DFT-PBEsol predicts that monoclinic HfMoSn2S8 (C2/m, #12) has a volume of 22 Å³/atom.

rVV10 predicts that WCo7 (Fm-3m) has a volume of 12 Å³/atom.

DFT-PBEsol gives monoclinic Na2Li2TiS2O2 (C2/m, #12) (under an applied pressure of 8 GPa) a volume of 12 Å³/atom.

MACE-MPA-0 (machine-learned potential) gives tetragonal IrPt4Ni3 (I4/mmm, #139) a volume of 14 Å³/atom.

DFT-r2SCAN predicts that orthorhombic Sc2Se2Te (Immm, #71) (-0.5% (001) biaxial strain) has a volume of 27 Å³/atom.

BEEF-vdW gives tetragonal Sc4FePd (P4/mmm, #123) a volume of 20 Å³/atom.

MACE-MPA-0 (machine-learned potential) predicts that orthorhombic Nb2AlGa (Fdd2, #43) has a volume of 17 Å³/atom.

DFT-r2SCAN gives hexagonal LaAlGe (P-6m2, #187) a volume of 24 Å³/atom. Experiment gives LaAlGe (I41md) a volume of 23.23 Å³/atom (diffraction).

PET-OMAD-S (machine-learned potential) predicts that wurtzite-derived Zn2PN3 has a volume of 10 Å³/atom.

r2SCAN+rVV10 gives 4H-SnS2 (under an applied pressure of 2 GPa) a volume of 22 Å³/atom.

HSE06+D3 gives triclinic C6H8N10O10 (P-1, #2) (-0.5% (001) biaxial strain) a volume of 10 Å³/atom. Experiment gives unstrained C6H8N10O10 (P-1) a volume of 10.11 Å³/atom (173 K, diffraction).

DFT-r2SCAN gives rhombohedral Sr2SbI (R-3m, #166) a volume of 40 Å³/atom.

DFT-PBEsol predicts that Nb2ZnAl3 (R-3m) has a volume of 15 Å³/atom.

DFT-r2SCAN predicts that HfPtGe (Pnma) has a volume of 17 Å³/atom.

DFT-PBEsol predicts that orthorhombic Hf2NbAl (Cmcm, #63) (uniaxially strained by -3% along [001]) has a volume of 19 Å³/atom.

DFT-PBEsol predicts that cubic ScF3 (uniaxially strained by -1% along [110]) has a volume of 16 Å³/atom. Measurements on unstrained ScF3 (Pm-3m) find a volume of 16.15 Å³/atom (300 K, diffraction).

DFT-HSE06 gives rhombohedral Zr4C3 (R-3m, #166) a volume of 15 Å³/atom.

PET-OMAD-S (machine-learned potential) gives tetragonal Zr3GeO8 (I-42m, #121) (uniaxially strained by +0.8% along [001]) a volume of 11 Å³/atom. As measured, unstrained Zr3GeO8 (I-42m) has a volume of 10.91 Å³/atom (diffraction).

DFT-HSE06 predicts that tetragonal MgGeAs2 (I-42d, #122) (+1.2% (100) biaxial strain) has a volume of 25 Å³/atom.

r2SCAN+D3(BJ)-ATM predicts that tetragonal YbPd2Pt (P4/mmm, #123) has a volume of 17 Å³/atom.

DFT-PBEsol gives rhombohedral HgBiAsSe (R3m, #160) a volume of 32 Å³/atom.

DFT-PBEsol gives Cs2NaFeI6 (P-3m1) a volume of 40 Å³/atom.

DFT-PBEsol gives TaMoPt8 (Cmmm) a volume of 15 Å³/atom.

DFT-PBEsol gives tetragonal Ca2MgAg4Cd3 (P-4m2, #115) a volume of 22 Å³/atom.